First-principles data

β-gallium(III) oxide, point defect Ni$_{Ga}$ (4-fold site), 1/12 substitution | hybrid DFT (HSE06) | calculated maximum bandgap in the neighbourhood of the Fermi energy: 3.042 eV | calculated energy gap between occupied and unoccupied states: 3.042 eV | cell spin magnetic moment: 3 Bohr magnetons | largest on-site spin moment: 2.068 Bohr magnetons [experimental value: undoped Ga2O3 (β, C2/m): band gap 4.6 eV]
La$_3$Pt$_2$NiIn$_3$ (space group P$\bar{6}$2m) | r2SCAN+rVV10 | D(E) averaged from about 0.4 eV below to about 0.4 eV above E$_F$: 0.654 states/eV per atom
SrMgAu5 (space group I-4m2), (100) surface, 14.3 Å film | mBEEF | calculated electronic band gap: 0.00 eV
VRuAg2 (space group P4/nmm), (101) surface, 8.6 Å film | hybrid DFT (HSE06) | D(E) averaged from about 0.2 eV below to about 0.2 eV above E$_F$: 0.344 states/eV per atom
titanite-type CaAlSiO$_4$F | hybrid DFT (HSE06) | unit-cell edge length a: 6.460 Å | cell parameter along the b axis: 8.497 Å | c: 6.958 Å | crystal density: 3.419 g/cc | average nearest-neighbor distance: 1.764 Å | angle β between the conventional lattice vectors a and c: 115.0 degrees [experimental value: a = 6.438 Å (295 K, powder XRD, on the paper's own axes)]
Ir$_3$Zn$_7$ (space group P$\bar{1}$), point defect Al$_{Zn}$ (site 4 of 4), 1/21 substitution | DFT (r2SCAN) | D(E) averaged from about 0.4 eV below to about 0.4 eV above E$_F$: 0.309 states/eV per atom
AuIn8 (space group I4/mmm), (100) surface, 19.6 Å film | DFT-PBEsol (remark: doubtful: the cells may differ in a second way, such as a distortion that only some of them made, so their differences needn't come from the stated change) | surface energy σ: 0.48 J m⁻²
SrCa2In2As4 (space group C2/m) | DFT-PBEsol | ΔE$_{mix}$ vs. C2/m Sr$_3$In$_2$As$_4$ and C2/m Ca$_3$In$_2$As$_4$: 5.321 meV per atom
KCuO2, (100) film, about 9 Å thick, with Cs for the outermost K | DFT (r2SCAN) | electron affinity χ: 2.41 eV
CrMnSe$_4$, nanosheet | DFT-PBEsol | D(E) averaged from about 0.4 eV below to about 0.4 eV above E$_F$: 0.488 states/eV per atom | degree of spin polarisation around E$_F$: 45.74 % | largest on-site spin moment: 2.842 Bohr magnetons
FeNi$_7$ (space group I4/mmm), neutral point defect H$_{i}$, cell size N$_{atoms}$ = 32 | DFT-PBEsol | D(E) averaged from about 0.4 eV below to about 0.4 eV above E$_F$: 1.117 states/eV per atom | cell spin magnetic moment: 27.77 Bohr magnetons | largest on-site spin moment: 2.795 Bohr magnetons
Ti$_2$PtNiSi$_2$ (space group R3m), neutral point defect v$_{Ti}$ (10-fold site), cell size N$_{atoms}$ = 24 | GAM (remark: doubtful) | calculated maximum bandgap in the neighbourhood of the Fermi energy: 0.258 eV
Li$_4$MgZnCd$_2$As$_4$ (space group I$\bar{4}$2m) | BEEF-vdW | formation energy: -0.54 eV per atom
Li$_2$MgCl$_4$ (space group Cmmm) | PBE0-1/3 | calculated maximum bandgap in the neighbourhood of the Fermi energy: 8.790 eV | calculated energy gap between occupied and unoccupied states: 8.790 eV
Mg$_6$Pt$_2$Ag (space group P$\bar{3}$m1), (10$\bar{1}$0) facet, 15.9 Å thick layer | PET-MAD-S 1.6 (machine-learned potential) | surface energy σ: 1.09 J m⁻²
ordered RuCl2.5I0.5 (space group Amm2), Mn_Ru, 1 in 8 | r2SCAN+rVV10 | D(E) averaged from about 0.4 eV below to about 0.4 eV above E$_F$: 0.572 states/eV per atom | degree of spin polarisation around E$_F$: 35.27 % | largest on-site spin moment: 4.133 Bohr magnetons
CrPt4 (space group I4/m) | DFT (r2SCAN) | atomic volume: 15.0 Å3/atom
VCo3 (space group R-3m), (0001) surface, 19.9 Å film | r2SCAN+rVV10 (remark: doubtful: it includes the strain energy of another functional's geometry) | surface energy σ: 1.97 J m⁻²
Sr$_2$UNiO$_6$ (space group Fm$\bar{3}$m) | DFT (r2SCAN) (remark: doubtful) | harmonic mean of the directional hole effective masses: 1.555 mₑ
Na$_2$AuCoO$_4$ (space group Amm2), (010) facet, 3.6 Å thick layer | hybrid DFT (HSE06) (remark: not the ground state) | E$_{vac}$ − E$_{VBM}$: 5.86 eV
Ir2Co, (110) film, about 9 Å thick ({100} on the underlying cubic axes), with Rh for the outermost Co | WC | calculated electronic band gap: 0.00 eV
Ga5AlP3As3 (space group P3m1) | hybrid DFT (HSE06) | calculated maximum bandgap in the neighbourhood of the Fermi energy: 1.811 eV | calculated energy gap between occupied and unoccupied states: 1.811 eV
Ti$_2$Pt$_2$S$_3$Se$_5$ (space group Pm), point defect Cl$_{S}$ (site 3 of 3), 8.33% Cl doping | r2SCAN+D3(BJ) | D(E) averaged from about 0.4 eV below to about 0.4 eV above E$_F$: 0.340 states/eV per atom
CaPdGe (space group P2$_1$/c), (010) facet, 5.7 Å thick layer | DFT (r2SCAN) | surface energy σ: 1.14 J m⁻²